Ba$_{2}$ZrSnO$_{6}$ in P4/mmm, tetragonal, at 3 GPa by HSE06@PBE -> theoretical band-gap energy 4.88 eV; vs experiment: BaZr0.5Sn0.5O3 (alloy, Pm-3m) at ambient pressure: band gap = 4.2 eV (UV-vis diffuse reflectance at room temperature)
ZrCo$_{6}$Ge$_{6}$ in P6/mmm, hexagonal, (11$\bar{2}$0)-plane biaxial strain: -1.6% by GGA-PBEsol -> theoretical band-gap energy 0.00 eV
AuPd$_{3}$Sn$_{4}$ in C2/m, monoclinic, same cell size and shape as AuCu$_{3}$Sn$_{4}$ by r²SCAN -> theoretical band-gap energy 0.00 eV
Zn$_{2}$STe in P3m1, trigonal by HSE06+D3(BJ) -> theoretical band-gap energy 1.34 eV; vs experiment: ZnS0.5Te0.5 (alloy): band gap = 2.36 eV